First-principles data

evGW@r2SCAN gives C4H9PO4Se [Pc] (pressurized to 4 GPa) a calculated band gap of 7.37 eV.

In experiments on TaV2 (Fd-3m), the volume is 15.29 Å³/atom (diffraction). MS-B86bl predicts that C15 Laves phase TaV2 has a volume of 14.9 Å³ per atom.